Q: What does vdW-DF-cx give for orthorhombic IrAgCuIn (#47)?
A: The density of states within about 0.2 eV of the Fermi level is 0.275 states/eV per atom and the mean Fermi velocity is 6.789 10⁵ m/s.

Q: What does PET-OMat-S (machine-learned potential) give for CoPtNi2Si4 (Pm) (+1% biaxial strain in the (010) plane)?
A: The volume is 13 Å³/atom.

Task: estimate the SevenNet-l3i5+D3(BJ) (machine-learned potential) result for monoclinic MgCdZn4O6 (#8) (-0.8% uniaxial strain along [010]).
Answer: volume 13 Å³/atom

Q: What does MACE-MPA-0 (machine-learned potential) give for orthorhombic GeBi2Se2Te2 (#44)?
A: The lowest optical phonon at the zone centre (negative if imaginary) is -111.2 cm⁻¹.

Q: What does DFT-PBE give for cubic ordered Si0.5Sn0.5 (#216)?
A: The volume is 28 Å³/atom.

Task: estimate the DFT-PBE result for monoclinic CsRbSc2Se4 (#12).
Answer: hole mass (harmonic mean over directions) 0.398 m_e

Q: What does rev-vdW-DF2 give for trigonal PbZnSe2 (#156) (remark: doubtful)?
A: The mean electron effective mass is 0.41 m_e.

Task: estimate the SevenNet-0 (machine-learned potential) result for rhombohedral WCu (#166) (-1.5% biaxial strain in the (0001) plane).
Answer: energy relative to the unstrained cell 23.98 meV/atom and mean in-plane stress, positive in tension -18.52 GPa

Q: What does HSE06@PBE give for an atomically thin sheet of PbSnCl4 (+2% uniaxial strain along a shortest lattice vector)?
A: The electron affinity is 4.1 eV.

Q: What does DFT-PBEsol give for cubic ordered In0.75Ga0.25N (#215) (+3.6% biaxial strain in the (110) plane)?
A: The volume is 15 Å³/atom.

Q: What does DFT-PBEsol give for a sheet of In5GaTe2Se4?
A: The lattice constant a is 4.042 Å, the lattice constant b is 20.95 Å, the mean distance to the nearest neighbour is 2.641 Å, the height between the outermost atoms is 5.554 Å, the shortest distance from Ga to its first shell of neighbours is 2.488 Å and the longest distance from Ga to its first shell of neighbours is 2.606 Å.

Task: estimate the MACE-MPA-0 (machine-learned potential) result for trigonal Ta3Nb2VN6 (#143) (+2.4% biaxial strain in the (0001) plane).
Answer: volume 11 Å³/atom

Task: estimate the DFT-PBEsol result for VNb2CN2 (P3m1).
Answer: density 7.562 g/cm³, mean distance to the nearest neighbour 2.155 Å, lattice constant a 2.905 Å, lattice constant c 8.318 Å and mean distance from the Nb site to its 6 nearest neighbours 2.205 Å

Task: estimate the DFT-PBEsol result for cubic BaSrFeH6 (#216) (on the lattice of BaCaFeH6) (remark: without LO-TO splitting).
Answer: highest zone-center phonon frequency 1663 cm-1

Q: What does DFT (LDA) give for fcc nickel?
A: The density of states at the Fermi level is 1.642 states/eV per atom, the mean Fermi velocity is 2.959 10⁵ m/s, the spin polarisation near the Fermi level is -80.29 % and the largest spin moment on one atom is 0.638 μB.
Experimentally, it has an ordered moment of 0.6 μB (for Ni, reduced to saturation at 0 K).

Task: estimate the RPBE result for B2 iron monoaluminide (+2% uniaxial strain along [001]).
Answer: volume 12 Å³/atom
Experiment gives unstrained FeAl (Pm-3m) a volume of 12.32 Å³/atom (diffraction).

Q: What does DFT-PBE give for tetragonal Cu2GaAlTe4 (#82) (+1% biaxial strain in the (001) plane, other dimensions held)?
A: The computed smallest direct gap is 0.478 eV.
As measured, Cu2GaAlTe4 (alloy, I-42d) has a band gap of 1.42 eV (nanostructure).

Q: What does DFT-PBEsol give for rhombohedral IrCo3GeSi3 (#146) (at 10 GPa)?
A: The change in volume is -3.788 %.

Q: What does PET-MAD-S 1.6 (machine-learned potential) give for trigonal Ag2CuAl (#156) (+1.6% uniaxial strain along [11-20])?
A: The energy relative to the unstrained cell is 1.187 meV/atom and the uniaxial stress, positive in tension is 1.468 GPa.

Q: What does DFT-PBE give for an atomically thin sheet of TaMoSe4 (remark: without LO-TO splitting)?
A: The highest zone-center phonon frequency is 303 cm-1.

Task: estimate the CHGNet 0.3.0 (machine-learned potential) result for orthorhombic HfZr2VO8 (#38).
Answer: volume 11 Å³/atom

Q: What does DFT-PBE give for orthorhombic Cd3Zn3C2Te2 (#35) (+2.4% biaxial strain in the (001) plane) (remark: doubtful)?
A: The density of states within about 0.2 eV of the Fermi level is 0.220 states/eV per atom.

Task: estimate the DFT-PBE result for tetragonal ordered SnS0.5Se0.5 (#123).
Answer: volume 26 Å³/atom

Q: What does DFT (r2SCAN) give for cubic ordered PtIn1.25Ga0.75 (#215)?
A: The lattice constant a is 6.245 Å, the density is 10.66 g/cm³ and the mean distance to the nearest neighbour is 2.684 Å.